DFT results

| Compound | Space group | Case | measured | Functional | Volume per atom [Å3/atom] |
|---|---|---|---|---|---|
| In3GaSe3S | P3m1 | - | - | PBE+D3(BJ) | 27 |
| TaNbN2 | C2 | -1% biaxial strain in the (010) plane | - | PET-MAD-S 1.6 (machine-learned potential) | 11 |
| ScYO3 | P3m1 | - | - | PBEsol | 12 |
| Mg14AgSb | P-6m2 | - | - | r2SCAN | 22 |
| CoPtAl2 intermetallic | P4/mmm, No. 123 | - | - | PBE | 13 |
| InGaSb2 (indium gallium antimonide) | P3m1, No. 156 | uniaxial strain ε = -1.5% along [1-100] | - | PET-OMAD-S (machine-learned potential) | 31 |
| Ba3ZrTi2O9 (barium zirconium titanium oxide) | P4/mmm, No. 123 | (001) plane strained biaxially by -3.6% | - | rigid-ion Morse (force field) | 13 |
| Mo4S3Se4Te | Cm, No. 8 | - | - | PBE+D3(BJ) | 19 |
| SrLaFe2O6 | P4/mmm | +2% uniaxial strain along [001] | - | PBEsol | 11 |
| Ti2Nb2Co5Ni intermetallic | P4/mmm, No. 123 | - | - | SevenNet-0 (machine-learned potential) | 13 |
| MgHgCu | Imma | - | - | PET-MAD-S 1.6 (machine-learned potential) | 18 |
| normal spinel magnesium orthostannate | - | - | - | MACE-MPA-0 (machine-learned potential) | 12 |
| CdZnS2 (cadmium zinc sulfide) | R3m, No. 160 | - | - | Stillinger-Weber (force field) | 22 |
| Sr2ZrLaO6 (strontium zirconium lanthanum oxide) | Fm-3m, No. 225 | - | - | MACE-MPA-0 (machine-learned potential) | 17 |
| TaSi3C2Ge2 | Pm, No. 6 | - | - | PET-OMat-S (machine-learned potential) | 15 |
| LiNbS3 (lithium niobium sulfide) | R3c, No. 161 | (0001) plane strained biaxially by -1.5% | - | PET-MAD-S 1.6 (machine-learned potential) | 19 |
| MgZn2O3 | Imm2 | -1.2% uniaxial strain along [001] | - | rigid-ion Morse (force field) | 12 |
| Pb3Ge2Se5 | R-3m, No. 166 | - | - | PBEsol | 26 |
| GeSi3O8 | C2, No. 5 | - | - | rigid-ion Morse (force field) | 14 |
| Bi3SbTe6 | R-3m, No. 166 | - | - | optB86b-vdW | 34 |
| Co2CS | Pmn21, No. 31 | - | - | PET-OMat-S (machine-learned potential) | 11 |
| wurtzite AlAs | P63mc | -1.5% biaxial strain in the (0001) plane | unstrained AlAs (F-43m): volume = 22.67 Å³/atom (diffraction) | r2SCAN | 22 |
| β′-AgZn | - | uniaxial strain ε = +1% along [111] | unstrained AgZn (Pm-3m): volume = 15.72 Å³/atom (diffraction) | PBEsol | 15 |
| Ga2AsSb | Pmc21, No. 26 | uniaxial strain ε = +2% along [100] | - | PBE | 27 |